Computed values

yttrium niobium germanide YNbGe (I4/mmm, #139) by DFT (PBEsol) -> volume 20 Å³ per atom
barium ytterbium tantalum oxide Ba2YbTaO6 (Fm-3m, #225) by DFT (PBEsol) -> volume 15 Å³ per atom [experimental value: volume = 14.77 Å³/atom (diffraction)]
Pd8SbP2 (C2/m, #12), (100) plane strained biaxially by +1.5% by DFT (PBEsol) -> volume 15 Å³ per atom
Ta3WCN2 (Imm2, #44) by DFT (PBEsol) -> volume 12 Å³ per atom
Ru6Cd5P (Immm) by r2SCAN meta-GGA -> volume 16 Å³ per atom
CsGeO (I4/mmm) by DFT (PBEsol) -> volume 30 Å³ per atom
bcc Cu by EAM (force field) -> volume 12 Å³ per atom [experimental value: Cu (Fm-3m): volume = 11.81 Å³/atom (diffraction)]
C4H6N4O3S2 (P-1, #2), (100) plane strained biaxially by -1% by rVV10 -> volume 11 Å³ per atom [experimental value: unstrained C4H6N4O3S2 (P-1): volume = 10.81 Å³/atom (100 K, diffraction)]
magnesium rhodium cobalt carbide MgRhCo2C (P4/mmm, #123), (001) plane strained biaxially by +1.5% by SevenNet-0 (machine-learned potential) -> volume 12 Å³ per atom
Zr2AuNiCu2In2 (P-4m2, #115) by HSE12s+SOC -> volume 17 Å³ per atom
CaIrO3 (P6322), at 4 GPa by DFT (PBEsol) -> volume 13 Å³ per atom [experimental value: CaIrO3 (Cmcm) at ambient pressure: volume = 11.31 Å³/atom (205 K, diffraction)]
CdZn5Se4Te2 (P31m, #157), (0001) plane strained biaxially by +1.6% by DFT (PBEsol) -> volume 26 Å³ per atom
CuCPS (R3m, #160) by MS2 -> volume 20 Å³ per atom
MgPbSn2Te4 (Cmmm) by PET-OMAD-S (machine-learned potential) -> volume 30 Å³ per atom
Hf2Ni3CuGa2 (P3m1), -0.75% uniaxial strain along [0001] by r2SCAN meta-GGA -> volume 14 Å³ per atom
Nb3Mn2Ag intermetallic (P4/mmm, #123) by HSE06 hybrid DFT -> volume 15 Å³ per atom
γ′-Ni3Al (Pm-3m), -1.6% uniaxial strain along [111] by vdW-DF2 -> volume 12 Å³ per atom
SrCuO6I (P-31c), -1% biaxial strain in the (0001) plane by PET-OMat-S (machine-learned potential) -> volume 14 Å³ per atom
CO (Pnma, #62), at a pressure of 2 GPa by BEEF-vdW -> volume 18 Å³ per atom
lithium nitride Li3N (Pm-3m, #221) by PET-OMAD-S (machine-learned potential) -> volume 14 Å³ per atom [experimental value: Li3N (P6/mmm): volume = 11.36 Å³/atom (diffraction)]
mercury cobalt sulfide HgCoS2 (R-3m, #166) by DFT-LDA -> volume 17 Å³ per atom
hafnium chromium phosphide HfCr6P4 (P-6m2, #187) by DFT (PBEsol) -> volume 12 Å³ per atom
TiNiPtAl (F-43m) by SevenNet-0 (machine-learned potential) (remark: doubtful: it relaxed to a cell whose proportions differ from the given one's by over 8%) -> volume 14 Å³ per atom
LiMgLa2Ru2Si4 (C222, #21) by r2SCAN meta-GGA -> volume 18 Å³ per atom
Ru2Co5 intermetallic (R-3m, #166) by SevenNet-0 (machine-learned potential) -> volume 12 Å³ per atom
Bi2SbGaS6 (R3m, #160), at a pressure of 3 GPa by SevenNet-l3i5+D3(BJ) (machine-learned potential) -> volume 22 Å³ per atom
tungsten selenide WSe2 (P-6m2, #187), (0001) plane strained biaxially by -3% by r2SCAN+rVV10 -> volume 20 Å³ per atom [experimental value: unstrained WSe2 (P63/mmc): volume = 20.26 Å³/atom (diffraction)]
tantalum niobium carbide TaNbC2 (P-3m1, #164), at a pressure of 4 GPa by DFT (PBEsol) -> volume 13 Å³ per atom
CsScH2P2O8 (P21/c, #14), +1.5% strain applied along the [100] axis by MACE-MPA-0 (machine-learned potential) -> volume 14 Å³ per atom [experimental value: unstrained CsScH2P2O8 (P21/c): volume = 12.88 Å³/atom (295 K, diffraction)]
Ni3Mg intermetallic (I4/mmm, #139) by r2SCAN meta-GGA -> volume 12 Å³ per atom
Sr2In6Si (P-3m1) by MACE-MPA-0 (machine-learned potential) -> volume 28 Å³ per atom
Cr2Fe5Pd3 (P2/m) by r2SCAN meta-GGA (remark: doubtful) -> volume 13 Å³ per atom